DFT results

Co2Si5P7 in No. 4 by PBE -> magnetization M 0.00 μB per atom
ordered Hf0.5Zr0.5Cl4 in No. 3 by SevenNet-0+D3(BJ) (machine-learned potential) -> bulk modulus B0 11 GPa
Zr5C2N3 in R-3m, +2.4% biaxial strain in the (0001) plane, other dimensions held by PBE -> electronic DOS in a window of about ±0.2 eV centered on the Fermi energy 0.254 states/eV per atom
zinc blende CuCl in No. 216 by GFN1-xTB (tight binding) -> volume 20.9 Å3/atom; vs experiment: volume = 19.90 Å³/atom (diffraction)